| Formula | Symmetry | Theory | Estimated energy of Ce³⁺'s lowest 4f-5d absorption [eV] |
|---|---|---|---|
| La3AcO4Cl4 | Pmm2 | PBEsol ΔSCF, scaled to measurement | 3.96 |
| LiSrAlF6 | P-31c | r2SCAN+U ΔSCF, scaled to measurement | 4.47 |